HSE06@PBE gives rutile-type SiO₂ a calculated max. energy gap near E_F of 7.515 eV and a calculated energy of the lowest unoccupied state relative to the highest occupied state of 7.515 eV. Measurements on SiO2 (P42/mnm) find an optical gap of 8.75 eV (single crystal, 290 K, optical absorption threshold).
HSE06@PBE predicts that a sheet of α-MgCl2 (R-3m) (4 layers) has an electron affinity (EA) of 2.0 eV.
MACE-MPA-0 (machine-learned potential) predicts that In₂Ga₂AlSbAs₄ (Cm, no. 8) has a heat of formation of -0.3 eV per atom.
DFT (LDA) gives F incorporated on the H sublattice (next to 2 Ga, 2 H and 1 Zr) in ZrGaH₃ (C2/c, no. 15) (1 of 18 replaced) (remark: doubtful: it includes the strain energy of another functional's geometry) a substitution energy of -3.0 eV.
PET-OMat-S+D3(BJ) (machine-learned potential) gives a sheet of Si₂AsP (Cm, no. 8) (1L) a cleavage energy E_cl of 0.3 J/m^2.
DFT (PBE) predicts that a neutral Au-site vacancy in ScAuGe (P6₃mc, no. 186) (36-atom host supercell, chemical potentials taken from the elemental phases) has a defect formation enthalpy ΔH_f of 1.2 eV.
PET-OMAD-S (machine-learned potential) gives TiTaSi4 (Amm2) a heat of formation of -0.5 eV per atom.
PET-OMAD-S (machine-learned potential) gives the (010) facet of MgSiP₂ (Pna2₁, no. 33) (film thickness 12.1 Å) a specific surface energy of 0.8 J/m^2.
HSE06@PBE predicts that β-Ge3N4 (P63/m) has a calculated band gap E_g of 3.3 eV.
PET-OMat-S (machine-learned potential) predicts that ZrGeSi (F222, no. 22) has an average volume per atom of 18 Å^3/atom.
DFT (r2SCAN) gives ScInTa₂O₈ (Cm, no. 8) an average volume per atom of 13 Å^3/atom.
RPBE predicts that InAlAsSb (Pm, no. 6) has an average volume per atom of 30 Å^3/atom.